Calculated properties

Calculations on Pt5CdAs in P4/mmm with DFT-PBE yield a V/N of 17 Å^3/atom.
With DFT-PBEsol, we obtain for orthorhombic HfB2 (hafnium boride) in Cmmm, orthorhombic a V/N of 10 Å^3/atom. Measurements on HfB2 (P6/mmm) find a volume of 9.90 Å³/atom (diffraction).
Calculations on tetragonal CuZn2ScS4 (copper zinc scandium sulfide) in I-42m, tetragonal with PET-OMat-S+D3(BJ) (machine-learned potential) yield a V/N of 20 Å^3/atom.
With PET-MAD-S 1.6+D3(BJ) (machine-learned potential), we obtain for Sn3GeSe8 in P-3m1 a V/N of 25 Å^3/atom.
With DFT-PBEsol, we obtain for Y8BiSb3S6 in P-6m2 a V/N of 27 Å^3/atom.
Calculations on tetragonal CoRuAl2 intermetallic in P4/mmm, tetragonal with DFT (r2SCAN) yield a V/N of 12 Å^3/atom.
With PBE+D3(BJ), we obtain for rhombohedral ordered In0.5Ga0.5S0.5Se0.5 in R3m, rhombohedral a V/N of 25 Å^3/atom.
Calculations on cubic ZnTe (zinc telluride) in F-43m, cubic with DFT-PBEsol yield a V/N of 28 Å^3/atom. When it is measured, the volume is 28.08 Å³/atom (diffraction).
Calculations on HfTiO4 in Pmc21 with DFT-PBE (remark: doubtful) yield a V/N of 19 Å^3/atom.
Calculations on B2 RuTi with DFT-PBE yield a V/N of 15 Å^3/atom. In experiments on RuTi (Pm-3m), the volume is 14.42 Å³/atom (diffraction).
With DFT-PBEsol, we obtain for CeCu2SiGe in I4mm a V/N of 16 Å^3/atom.
Calculations on trigonal ordered K2.5Na0.5Sb in P3m1, trigonal with MS2 yield a V/N of 41 Å^3/atom.